Computed values

When Mn7Ge3O20 (Cm, No. 8) is calculated with HSE06 hybrid DFT, the calculated band gap is 3.3 eV. We ran HSE06 hybrid DFT on Be27TeS26 (F-43m, No. 216) and found that its calculated band gap is 3.6 eV. When Th7Ni2O12 (Cmmm, No. 65) is calculated with r2SCAN meta-GGA, the calculated band gap is 0.0 eV. We ran r2SCAN+rVV10 on ordered Ga0.5Al0.5GeTe0.25Se0.75 (R3m, No. 160) and found that its calculated band gap is 0.6 eV. When CdPbK2Se4 (I-42m, No. 121) is calculated with r2SCAN+rVV10, the calculated band gap is 1.1 eV. We ran r2SCAN meta-GGA on ordered Hf0.5Ti0.5NbC2 (Cmmm, No. 65) and found that its calculated band gap is 0.0 eV. When Ti15NiBi16O56 (C2, No. 5) is calculated with HSE06 hybrid DFT, the calculated band gap is 2.1 eV. When Nb3Ag2O7F3 (Cc, No. 9) is calculated with HSE06 hybrid DFT, the calculated band gap is 3.4 eV. We ran HSE06 hybrid DFT on In24Ba28OSe19 (Cm, No. 8) and found that its calculated band gap is 0.0 eV. When Hf16Y13N30 (P-3m1, No. 164) is calculated with r2SCAN meta-GGA, the calculated band gap is 0.0 eV. When RhPt7O15F (Pm, No. 6) is calculated with B3LYP, the calculated band gap is 1.3 eV. When AlMnSi (I4mm, No. 107) is calculated with HSE06 hybrid DFT, the calculated band gap is 2.0 eV. When CsHf2N3 (P63/mmc) is calculated with r2SCAN meta-GGA, the calculated band gap is 1.5 eV. We ran r2SCAN meta-GGA on Y2TeO6 (P321, No. 150) and found that its calculated band gap is 4.1 eV. When Nb2SiB2 (Pmmn, No. 59) is calculated with DFT (PBEsol), the calculated band gap is 0.0 eV. We ran HSE06 hybrid DFT on tetragonal LaOF and found that its calculated band gap is 6.4 eV. When PbCa3O4 (I4/mmm, No. 139) is calculated with HSE06 hybrid DFT, the calculated band gap is 2.4 eV. We ran r2SCAN+rVV10 on HfMg2O4 (P4122, No. 91) and found that its calculated band gap is 5.6 eV. When Sc3Hf2B4N3 (P63mc) is calculated with DFT (PBEsol), the calculated band gap is 0.0 eV. When LiZnTlGeP4 (I-4) is calculated with r2SCAN meta-GGA, the calculated band gap is 1.2 eV. When VMgO2 (Fd-3m, No. 227) is calculated with HSE06 hybrid DFT, the calculated band gap is 3.1 eV. We ran HSE06 hybrid DFT on Mo3Zn2O8 (R-3m, No. 166) and found that its calculated band gap is 2.5 eV. In experiments on Mo3Zn2O8 (polar hexagonal A2Mo3O8 (kamiokite type), P63mc), the band gap is 1.75 eV (single crystal, optical transmittance). We ran HSE06 hybrid DFT on TiCd14Te16 (P-421m, No. 113) and found that its calculated band gap is 1.6 eV. We ran HSE06 hybrid DFT on Ga2AlP3 (Cc) and found that its calculated band gap is 2.3 eV. We ran HSE06 hybrid DFT on Co4LaSi3P9 (R3, No. 146) and found that its calculated band gap is 0.1 eV. When α-Cu2As2O7 is calculated with r2SCAN+U, the calculated band gap is 2.5 eV. We ran r2SCAN meta-GGA on Cu3Os5Er8 (Pm-3m, No. 221) (remark: 4f levels left out) and found that its calculated band gap is 0.0 eV. We ran an optimally tuned hybrid with spin-orbit coupling on NaTeOF5 (P1, No. 1) and found that its calculated band gap is 7.2 eV. When Mg2Lu2Si2Te (R-3m, No. 166) is calculated with r2SCAN+rVV10 (remark: without spin-orbit coupling), the calculated band gap is 0.1 eV. We ran r2SCANh on tetragonal PdS and found that its calculated band gap is 0.7 eV. In experiments on it, the optical gap is 1.6 eV (at an unstated temperature). When AuVO3 (Pbcm) is calculated with HSE06 hybrid DFT, the calculated band gap is 1.1 eV. When Nb4Sc4F27 (P-1, No. 2) is calculated with HSE06 hybrid DFT, the calculated band gap is 0.7 eV.